Computed values

TaCo3(100) (I4/mmm), 3.6 Å film by HISS → calculated band gap 0.00 eV
Y2ZnAl (Fm-3m), (110) surface, 12.6 Å film by HISS → calculated band gap 0.00 eV
Zn2GaPN4(100) (I-4), 8.9 Å film by DFT-r2SCAN → calculated band gap 0.96 eV
fergusonite gadolinium orthoniobate by DFT-HSE06 (remark: doubtful: the k-points may have missed a band edge, or a crossing of bands) → calculated band gap 5.16 eV [observed: optical gap = 4.93 eV (from a fit that allows for excitons, at an unstated temperature, by diffuse reflectance, on a powder)]
Ca4Mg2As2BiSb (Cm) by DFT (LDA) → calculated band gap 0.94 eV
AGS (Pna21) by DFT-HSE06 → calculated band gap 2.37 eV [observed: AgGaS2 (Pna21): band gap = 2.7 eV (nanostructure, 295 K, optical absorption)]
LaCo4B4(001) (P42/n), 3.8 Å film by HISS → calculated band gap 0.00 eV
WInO4 (I41/a) by DFT-r2SCAN → calculated band gap 0.00 eV
SrRuIrSi2(100) (I-4m2), 12.5 Å film by HSEsol → calculated band gap 0.00 eV
Nb2WCN2(11-20) (P-6m2), 7.3 Å film by DFT-HSE06 → calculated band gap 0.00 eV
PtPd4Ag2Au2 (Immm) by DFT-r2SCAN → calculated band gap 0.00 eV
CsScGeBr6(11-20) (P312), 14.0 Å film by DFT-HSE06 → calculated band gap 3.93 eV